DFT results

D022 TaAl3, (100) face, slab thickness = 7.7 Å by GGA-PBEsol -> DOS near EF (about ±0.2 eV) 0.523 states/eV per atom
Cd3SnS4 [Cmmm, no. 65], As_S center (next to 4 Cd and 2 Sn), x_As = 6.25% by GGA-PBEsol (remark: doubtful: the average over energy may be far from the value at the Fermi level itself, and can even change the other way) -> DOS near EF (about ±0.4 eV) 0.157 states/eV per atom
HfTi3N2 [Amm2], (010) surface, 10.4 Å film by GGA-PBEsol -> γ_surf 2.42 J/m^2
NbAsP [Cm, no. 8] by GGA-PBEsol -> lattice constant a 9.098 Å, unit-cell edge length b 3.306 Å, c 13.39 Å, crystallographic density Dx 6.607 g cm⁻³, ⟨dNN⟩ 2.514 Å, lattice angle β of the conventional cell 97.02 degrees
CuFeOSe [P3m1, no. 156], (11-20) face, slab thickness = 3.5 Å by GGA-PBE (remark: not the ground state) -> γ_surf 0.17 J/m^2
C2As2Te [P-3m1], neutral As vacancy, 35-atom cell, from the pure elements by PBE+D3(BJ) (remark: doubtful) -> formation energy 2.80 eV
HfPtS4 [P2/m, no. 10] by PBE+D3(BJ) -> cell volume per atom 19.7 Å3/atom
SnOS [P213, no. 198] by GGA-PBEsol -> calculated maximum gap around the Fermi energy 0.203 eV, calculated gap between the highest occupied and lowest unoccupied levels 0.203 eV
GeSi2N4 [Pm, no. 6], In_Ge center (site 1 of 2), sublattice concentration 1/4 by DFT-LDA (remark: doubtful: the moment doesn't fit the electron count, so bands are partly filled on this k-mesh) -> calculated maximum gap around the Fermi energy 3.237 eV, calculated gap between the highest occupied and lowest unoccupied levels 0.000 eV
CdZn4STe4 [Imm2], (100) surface, 8.7 Å film by GGA-PBE -> electron affinity χ 3.70 eV
PbSiGe2 [P3m1], neutral Si vacancy, 36-atom cell, from the pure elements by GGA-PBE -> formation energy -0.04 eV
Zn6WTeN8 [Pm, no. 6] by PET-OMat-S (machine-learned potential) -> Voigt–Reuss–Hill shear modulus 65.04 GPa, isotropic Young's modulus in the Voigt–Reuss–Hill (VRH) scheme 167.8 GPa, highest Gamma-point phonon wavenumber of the calculated cell 843.5 cm^-1, mixing energy relative to Zn3WN4 and Zn3TeN4 in the Pmn21 structure 0.014 meV/atom, νH 0.290, polycrystalline P-wave velocity 5.770 km/s
ordered AlP0.2As0.8 [Cm, no. 8], (010) face, slab thickness = 6.0 Å by GGA-PBEsol -> calculated minimum direct band gap 0.515 eV
InN [F-43m], (110) surface, 7.1 Å film by revPBE+D3(BJ) (remark: doubtful: it includes the strain energy of another functional's geometry) -> γ_surf 1.70 J/m^2
CsCl-type NiAl, (110) face, slab thickness = 12.1 Å by PET-OMat-S (machine-learned potential) -> γ_surf 1.57 J/m^2
TaNbO5 [P21/m], (010) surface, 7.7 Å film by HSE06@PBE -> ionization potential 7.69 eV
PbBr2 [P3m1], neutral Pb interstitial, 36-atom cell by optB88-vdW -> calculated maximum gap around the Fermi energy 1.602 eV, calculated gap between the highest occupied and lowest unoccupied levels 0.636 eV [experiment: undoped PbBr2 (Pnma): band gap = 4.1 eV (8 K, two-photon excitation spectroscopy)]
C54-TiSi2, (001) face, slab thickness = 8.6 Å by r2SCAN meta-GGA -> calculated E_gap 0.00 eV [experiment: bulk TiSi2 (face-centred orthorhombic, Fddd): band gap = 0 eV (a metal, no gap)]
VCoSi [Pnma, no. 62], (010) face, slab thickness = 7.1 Å by PET-OMat-S (machine-learned potential) -> γ_surf 2.84 J/m^2
PtNi2Si3 [P-4m2] by PET-OMat-S (machine-learned potential) -> cell volume per atom 13.9 Å3/atom
ordered Hf0.5Ti0.5S2 [Pc, no. 7], Hf_Ti^{0} center, 24-atom supercell by GGA-PBE -> average outward breathing displacement of the defect's nearest neighbours 0.060 Å, largest displacement of a host atom 0.091 Å
TaWS3Se [P3m1, no. 156], As_Se center, sublattice concentration 1/4 by rev-vdW-DF2 -> DOS near EF (about ±0.4 eV) 0.563 states/eV per atom
Ca2Y2CAs2 [P-6m2], (11-20) surface, 4.2 Å film by GGA-PBEsol -> electron affinity χ 2.82 eV
InCu3O2 [R-3m, no. 166] by GGA-PBEsol -> lattice constant a 5.735 Å, c 9.732 Å
wolframite NiWO4 by HSE06 hybrid DFT -> total magnetic moment per atom 0.33 μB per atom
TiTaCo6 [P4/mmm] by WC -> DOS near EF (about ±0.4 eV) 1.169 states/eV per atom
ThCr4Al8 [I4/mmm, no. 139] by GGA-PBEsol -> DOS near EF (about ±0.4 eV) 0.786 states/eV per atom, degree of spin polarisation around EF -4.43 %, maximum local spin moment 0.384 μ_B
FeI2 [P-3m1], Ag substituting for Fe, 11.1% Ag by rev-vdW-DF2 -> lattice constant a 3.999 Å, c 6.697 Å, average distance from the impurity site to the 6 nearest atoms 2.949 Å, volume change per atom 1.619 %
1T-VS2 [P-3m1, no. 164], P_S center, sublattice concentration 1/18 by r²SCAN+D3(BJ) -> DOS near EF (about ±0.4 eV) 0.601 states/eV per atom
Mo3ReS8 [Pmm2, no. 25], V_Mo^{0} center (site 2 of 3), 24-atom supercell by r²SCAN+D3(BJ)-ATM -> DOS near EF (about ±0.4 eV) 0.346 states/eV per atom
PtPdGe2 [Pmc21, no. 26], (010) face, slab thickness = 6.1 Å by GGA-PBEsol -> γ_surf 1.82 J/m^2
PtS2 [P-3m1, no. 164], 2D sheet, 1L nanosheet by HSE03 -> calculated minimum direct band gap 2.627 eV